DFT results

trigonal MgCdSe2 in P3m1, neutral H at an interstitial site (H_i), simulation box of 36 atoms by r²SCAN+D3(BJ)-ATM (remark: doubtful: the moment doesn't fit the electron count, so bands are partly filled on this k-mesh) => net spin moment of the cell 0.750 μB, largest spin moment on one atom 0.075 μB
Li2MgTl in Fm-3m by rSCAN (remark: doubtful) => density of states within about 0.4 eV of the Fermi level 0.291 states/eV per atom
ZrNbN2 in P-6m2, (11-20) surface, 9.1 Å film by PET-OMat-S (machine-learned potential) => surface energy 2.1 J/m2
monoclinic Ir2MoWO10 in Cm by PBEsol => volume 13 Å³/atom
C in Fd-3m, (110) surface, 7.5 Å film, hydrogen-capped by SCC-DFTB+LJ (tight binding) => calculated smallest direct gap 7.458 eV; vs observed: bulk C (diamond, Fd-3m): smallest direct gap 7.3 eV (Γ25'v to Γ15c)
trigonal In2GaAs3 in P3m1, (11-20) surface plane, 10.7 Å thick by HSEsol => ionization energy 5.4 eV
rhombohedral PbSnSe2 in R-3m by optB88-vdW => formation energy -0.6 eV/atom
B2 CoFe in Pm-3m, (110) surface plane, 6.0 Å thick by PBEsol => density of states within about 0.2 eV of the Fermi level 0.773 states/eV per atom, spin polarisation near the Fermi level -60.13 %, largest spin moment on one atom 2.865 μB
CrAsS4, 2D slab by r2SCAN (remark: not the ground state) => formation energy -0.4 eV/atom
InLiO in Cmmm, neutral Li vacancy, under -0.8% of biaxial strain in the (110) plane (on the ordered crystal's own axes), 24-atom cell, from the pure elements by WC (remark: doubtful: it includes the strain energy of another functional's geometry) => formation energy 3.0 eV
tetragonal GeSi5N8 in I-4, neutral Si vacancy (VSi) (site 2 of 2), 28-atom supercell, elemental reference states by AM05 (remark: doubtful: it includes the strain energy of another functional's geometry) => formation energy 10.4 eV
Hf2SSe2Te in Pm, neutral Se-on-S antisite, 24-atom cell, from the pure elements by r2SCAN (remark: doubtful: it includes the strain energy of another functional's geometry) => formation energy 0.4 eV
tetragonal Cs2AgInBr6 in I4/mmm by PBE => calculated widest gap near the Fermi level 0.397 eV, calculated gap between filled and empty levels 0.218 eV; vs observed: Cs2AgInBr6 (Fm-3m): optical gap 2.36 eV (powder, diffuse reflectance)
rhombohedral Ga5Sb4Bi in R3m by SevenNet-l3i5 (machine-learned potential) => shear modulus (Hill average) 15.93 GPa, Young's modulus (Hill average) 39.12 GPa, elastic constant C11 45.70 GPa, elastic constant C12 12.91 GPa, elastic constant C13 11.43 GPa, elastic constant C33 52.89 GPa
hexagonal TaNbC2 in P-6m2 by PBE => density of states within about 0.2 eV of the Fermi level 0.450 states/eV per atom, mean Fermi velocity 5.915 10⁵ m/s
monoclinic In4GaAs5 in Cm, neutral As vacancy (VAs) (site 2 of 5), 30-atom supercell, elemental reference states by PET-OMat-S (machine-learned potential) => formation energy 2.1 eV